Calculated properties

orthorhombic TaTi2C (space group Cmmm, #65) / DFT (LDA) (remark: doubtful: it includes the strain energy of another functional's geometry) / ΔH_f: -0.44 eV/atom
SrIr2B2 (space group Fddd) / DFT-r2SCAN / average volume per atom: 15.4 Å³ per atom; vs experiment: volume = 15.19 Å³/atom (diffraction)
tetragonal La2SiO2 (space group I4/mmm, #139) / DFT-PBEsol / single-crystal elastic constant C33: 78.26 GPa / single-crystal elastic constant C44: 18.31 GPa / Poisson's ratio from the Hill-averaged bulk and shear moduli: 0.294 / polycrystalline longitudinal elastic wave velocity v_l: 4.270 km/s / v_t (polycrystal): 2.307 km/s / elastic Debye temperature θ_D: 276.5 K
trigonal Ni3AuSn2 (space group P3m1, #156) / DFT-r2SCAN / ρ: 10.21 g/cc / average nearest-neighbor distance: 2.586 Å / unit-cell parameter a: 5.171 Å / length of lattice vector c: 8.576 Å
tetragonal LaNi2Ge2 (space group I4/mmm, #139) / rVV10 / ΔH_f: -0.63 eV/atom
W3Ir (space group Pm-3n) / SOGGA / bulk modulus B: 349 GPa
hexagonal Sr3Pd (space group P6322, #182) / optB88-vdW (remark: doubtful: it includes the strain energy of another functional's geometry) / ΔH_f: -0.41 eV/atom
tetragonal Cs2YInI6 (space group P4/mmm, #123) / DFT-PBEsol / ΔH_f: -1.39 eV/atom
orthorhombic Pb2Sn2SeS3 (space group Cmmm, #65), +0.5% uniaxial strain along [001] / DFT-PBEsol / average volume per atom: 25.4 Å³ per atom
trigonal CoNiCuAl2 (space group P3m1, #156) / PET-OMat-S (machine-learned potential) / single-crystal elastic constant C44: 44.21 GPa / Poisson's ratio from the Hill-averaged bulk and shear moduli: 0.322 / polycrystalline longitudinal elastic wave velocity v_l: 5.972 km/s / v_t (polycrystal): 3.063 km/s / elastic Debye temperature θ_D: 431.1 K
rhombohedral MgCd3S4 (space group R-3m, #166) / DFT-r2SCAN / Hill-averaged shear modulus G_H: 41.51 GPa / polycrystalline Young's modulus (Hill): 106.6 GPa / single-crystal elastic constant C11: 137.9 GPa / single-crystal elastic constant C12: 53.45 GPa / single-crystal elastic constant C13: 55.10 GPa
orthorhombic VAg2 (space group Cmcm, #63) / DFT-PBEsol / magnetization M: 0.00 Bohr magnetons per atom
cubic Cu3SbTe4 (space group P-43m, #215) / DFT (LDA) / average volume per atom: 26.5 Å³ per atom
NiAl2S4 (space group C2/m) / DFT (LDA) / average volume per atom: 15.6 Å³ per atom
orthorhombic TiNb6C2N5 (space group Imm2, #44) / DFT (LDA) / calculated energy band gap: 0.00 eV
CoPtNiSi3 (space group Pmm2), -3.6% uniaxial strain along [100] / DFT-r2SCAN / unit-cell parameter a: 3.594 Å / unit-cell parameter b: 3.822 Å / length of lattice vector c: 5.894 Å / ρ: 8.141 g/cc / average nearest-neighbor distance: 2.317 Å / shortest Si–X distance (X in the first shell): 2.233 Å
hexagonal Cu7Ag (space group P-6m2, #187), -0.75% biaxial strain in the (10-10) plane / DFT-PBEsol / average volume per atom: 12.0 Å³ per atom
monoclinic Y2CuAgSe4 (space group Pm, #6), +2.4% biaxial strain in the (001) plane / DFT-r2SCAN / electron band mass: 0.69 m_0
monoclinic In3PAsSb (space group Pm, #6), -1.2% uniaxial strain along [100] / DFT-r2SCAN / strain energy E_s: 0.956 meV per atom / applied uniaxial stress (σ > 0 for tension): -0.860 GPa
CsICl6 (space group R-3), -4.5% biaxial strain in the (0001) plane, other dimensions held / DFT-r2SCAN / electron band mass: 1.25 m_0
rhombohedral Li2MgCdN2 (space group R3m, #160) / PET-OMat-S (machine-learned potential) / bulk modulus B: 93 GPa
tetragonal Ru2NiAl2 (space group I4mm, #107), +2.4% uniaxial strain along [001] / LAK / density of states N(E) averaged over approximately E_F ± 0.2 eV: 0.919 states/eV per atom
triclinic C8H6I4 (space group P-1, #2), at 6 GPa / rVV10 / harmonic average of the effective mass of holes over crystal directions: 0.734 m_0
tetragonal MnCu14Sn (space group P4/mmm, #123) / DFT-PBEsol / magnetization M: 0.26 Bohr magnetons per atom
tetragonal Pd5Ag4 (space group I4/m, #87) / DFT-PBEsol / average volume per atom: 15.5 Å³ per atom
Cr4ZrSe8 (space group P-3m1), spins alternating (10-10) planes / DFT-PBEsol / density of states N(E) averaged over approximately E_F ± 0.4 eV: 0.422 states/eV per atom / largest single-site spin moment (m_max): 2.604 μ_B / energy referenced to the state obtained from a ferromagnetic (FM) initial guess: 14.02 meV per Cr atom
Nb2Mn (space group I4/mmm) / rMS-RPBEl / average volume per atom: 15.5 Å³ per atom
trigonal La2Ag2ZnCd (space group P-3m1, #164) / r2SCAN+rVV10 / density of states N(E) averaged over approximately E_F ± 0.4 eV: 0.691 states/eV per atom
tetragonal CaNiO2 (space group P4/mmm, #123), at 8 GPa / DFT-HSE06 (remark: doubtful) / calculated minimum direct band gap: 2.546 eV / largest single-site spin moment (m_max): 0.000 μ_B
FeSbO4 (space group I41/a), at 6 GPa / DFT-HSE06 / largest single-site spin moment (m_max): 4.102 μ_B
tetragonal SmAg2Ge2 (space group I4/mmm, #139), +1% biaxial strain in the (001) plane / DFT-PBEsol / magnetization M: 1.14 Bohr magnetons per atom
orthorhombic Cu2ZnSnS4 (CZTS) (space group Ama2, #40), +0.8% uniaxial strain along [100] / DFT-PBEsol / density of states N(E) averaged over approximately E_F ± 0.4 eV: 0.302 states/eV per atom / strain energy E_s: 0.245 meV per atom / applied uniaxial stress (σ > 0 for tension): 0.493 GPa